{"formula": "AlB2-type VB2", "sg": "P6/mmm, #191", "xc": "WC", "density of states within about 0.4 eV of the Fermi energy [states/eV per atom]": 0.400}
{"formula": "Y2Sc3AlN6", "sg": "Pm", "case": "neutral Al-on-Y antisite (site 2 of 2), 24-atom cell, from the pure elements", "xc": "r2SCAN", "E_f [eV]": 1.7}
{"formula": "tetragonal SrTiO3", "sg": "I4/mcm, #140", "case": "Mn-for-Ti substitution, sublattice concentration 1/8", "xc": "HSEsol", "theoretical largest energy gap near the Fermi level [eV]": 2.713, "theoretical E_gap (HOMO-LUMO) [eV]": 2.713, "total spin moment ms of the cell [μ_B]": 3, "highest spin magnetic moment among all atomic sites [μ_B]": 2.876, "experiment": "undoped SrTiO3 (perovskite, I4/mcm): band gap = 3.26 eV (single crystal, 3 K, optical absorption)"}
{"formula": "SrCa2Cu9", "sg": "C2/m, #12", "case": "Fe-for-Cu substitution (site 2 of 3), sublattice concentration 1/27", "xc": "PBEsol", "energy of substitution [eV]": 1.0}
{"formula": "Ni3ZnSi2", "sg": "P6/mmm, #191", "case": "Al-for-Ni substitution, sublattice concentration 1/18", "xc": "PBEsol", "energy of substitution [eV]": 0.8}
{"formula": "V4Cr", "sg": "R-3m", "case": "(10-11) surface, 13.8 Å film", "xc": "r2SCAN+rVV10", "vacuum work function [eV]": 3.8}
{"formula": "BeO", "sg": "P42/mnm, #136", "case": "Si-for-Be substitution, sublattice concentration 1/16", "xc": "SOGGA11", "energy of substitution [eV]": 5.9}
{"formula": "Np4SO3", "sg": "Pm-3m, #221", "xc": "PBEsol", "remark": "doubtful", "density of states within about 0.4 eV of the Fermi energy [states/eV per atom]": 2.064, "spin polarisation of the electronic states near the Fermi level [%]": 74.47}
{"formula": "CdIn2S2Se2", "sg": "C2, #5", "case": "neutral missing Cd atom, 35-atom cell, chemical potentials of the pure elements", "xc": "PBEsol+D3(BJ)", "remark": "doubtful: it includes the strain energy of another functional's geometry", "E_f [eV]": 3.7}
{"formula": "TiNb10", "sg": "C2/m, #12", "xc": "BEEF-vdW", "density of states within about 0.4 eV of the Fermi energy [states/eV per atom]": 1.491}
{"formula": "RuBiO4", "sg": "Cmcm", "xc": "rSCAN", "magnetic moment [Bohr magnetons per atom]": 0.2}
{"formula": "Sr2La4Sn3O2", "sg": "I4/mmm", "case": "(101) surface, 4.8 Å film", "xc": "HSE06", "theoretical smallest direct gap [eV]": 0.237}
{"formula": "L12 CrPt3", "sg": "Pm-3m, #221", "case": "Al-for-Pt substitution, sublattice concentration 1/24", "xc": "PBEsol+DMFT", "largest lasting magnetic moment of any d shell in the paramagnetic regime [μ_B]": 3.487, "largest instantaneous d-shell moment m_inst [μ_B]": 3.739}
{"formula": "RbLi2SbBr6", "sg": "R-3, #148", "xc": "EV93", "⟨ε∞⟩": 3.261, "long-wavelength index of refraction (isotropic average)": 1.806, "birefringence Δn (ne − no)": -0.230}
{"formula": "SrLa4Se5", "sg": "I4/mmm, #139", "case": "(110) slab, slab thickness = 12.1 Å", "xc": "r2SCAN+rVV10+SOC", "vacuum work function [eV]": 2.3}
{"formula": "GeSe2", "sg": "Fdd2, #43", "case": "C-for-Ge substitution (site 1 of 2), sublattice concentration 1/12", "xc": "r2SCAN+rVV10", "remark": "doubtful: it includes the strain energy of another functional's geometry", "energy of substitution [eV]": 3.3}
{"formula": "Ca2PbI6", "sg": "P-31m, #162", "case": "neutral interstitial O atom, 27-atom cell, chemical potentials of the pure elements", "xc": "LDA", "remark": "doubtful: it includes the strain energy of another functional's geometry", "E_f [eV]": -1.0}
{"formula": "CuIn2Sb2", "sg": "P21/c, #14", "case": "(001) slab, slab thickness = 11.2 Å", "xc": "r2SCAN", "surface energy σ [J/m^2]": 0.4}
{"formula": "MgCu3Zn9", "sg": "P-1, #2", "case": "neutral Mg on the Zn site (14-fold site), 26-atom cell, chemical potentials of the pure elements", "xc": "N12", "remark": "doubtful: it includes the strain energy of another functional's geometry", "E_f [eV]": 0.0}
{"formula": "TaCu", "sg": "P4/nmm, #129", "case": "(101) slab, slab thickness = 10.4 Å", "xc": "HSE06", "vacuum work function [eV]": 4.5}
{"formula": "Fe2Al", "case": "film with its surfaces parallel to the (0001) planes, film thickness ~10 Å, {111}-oriented with respect to the parent cubic axes, Co in place of the outermost Fe", "xc": "r2SCAN", "vacuum work function [eV]": 4.2}
{"formula": "MnPt14Pd", "sg": "P4/mmm, #123", "case": "neutral Pd on the Pt site (site 2 of 5), 32 atoms/cell", "xc": "HISS", "density of states within about 0.4 eV of the Fermi energy [states/eV per atom]": 0.497, "spin polarisation of the electronic states near the Fermi level [%]": -46.64, "total spin moment ms of the cell [μ_B]": 25.2, "highest spin magnetic moment among all atomic sites [μ_B]": 4.412}
{"formula": "SnGe4S3Te2", "sg": "R3m, #160", "xc": "PBEsol", "bulk modulus B0 [GPa]": 46}
{"formula": "stannite Cu2HgGeS4", "sg": "I-42m, #121", "case": "Ta-for-Ge substitution, sublattice concentration 1/4", "xc": "r2SCAN", "a [Å]": 5.561, "c lattice constant [Å]": 10.44, "mean dopant–neighbour distance over the 4 closest atoms [Å]": 2.306, "volume change per atom [%]": 1.362}